compound & space group & case & measured & theory & remark & result \\
\hline
Bi2O2Se & I4/mmm & at 7.5 GPa & - & PBEsol & without LO-TO splitting & ω_max(Γ) 470 1/cm \\
Pt4GaSi & P4/mmm & - & - & r2SCAN & - & atomic volume 15.8 Å³ per atom \\
MgLi2SnTe4 & I-4 & - & - & HSE06 & - & computed electronic band gap 2.04 eV \\
InAl4P4Sb & R3m & +3% uniaxial strain along [11-20] & - & GAM & - & strain energy E_s 6.874 meV per atom; uniaxial normal stress (compression negative) 3.119 GPa \\
MnIr4 & I4/m & - & - & PBEsol & not the ground state & computed electronic band gap 0.00 eV \\
BaMnWO6 & P312 & -1% uniaxial strain along [11-20] & - & CHGNet 0.3.0 (machine-learned potential) & - & strain energy E_s 0.381 meV per atom; uniaxial normal stress (compression negative) -0.797 GPa \\
Y3Ge2 & R-3m & - & - & rVV10 & - & computed electronic band gap 0.00 eV \\
Mo7Al & Cmmm & - & - & HSE06 & - & DOS within ~0.2 eV of E_F 0.582 states/eV per atom \\
Na2AlF5 & P4/mmm & - & - & MS0 & - & atomic volume 13.2 Å³ per atom \\
Ba2CuO3 & Immm & - & - & r2SCAN+rVV10 & - & DOS within ~0.2 eV of E_F 0.113 states/eV per atom \\
Sr2AlNbO6 & I4/m & - & - & r2SCAN & doubtful & atomic volume 11.8 Å³ per atom \\
Cd5Se3Te2 & R3m & - & CdSe0.6Te0.4 (hexagonal, P63mc): band gap = 1.55 eV (film, optical absorption) & optB86b-vdW & doubtful: the gap is so narrow that the bands may be crossed or inverted & computed direct gap E_g,dir 0.050 eV \\
SrAg5 & P6/mmm & -1.5% biaxial strain in the (11-20) plane & unstrained SrAg5 (P6/mmm): volume = 21.47 Å³/atom (diffraction) & r2SCAN & - & atomic volume 21.4 Å³ per atom \\
Mg2PtPd & P4/mmm & - & - & MACE-MPA-0 (machine-learned potential) & doubtful: it relaxed to a cell whose proportions differ from the given one's by over 8%; without LO-TO splitting & ω_max(Γ) 300 1/cm \\
SnZrCl6 & R-3 & +0.8% uniaxial strain along [0001] & - & HSE06 & - & average lateral strain -0.296 % \\
TlGe2Sb & I-42d & - & - & HISS & - & atomic volume 29.2 Å³ per atom \\